First-principles data

Compound, Space group, Method, Result, lab value
monoclinic NiPd3O4, P2/m, r2SCAN+U+rVV10, formation energy -0.7 eV/atom, -
trigonal S, P3_121, r2SCAN+D4, V/N 25 A^3/atom, S (Fddd): volume 25.52 Å³/atom (diffraction)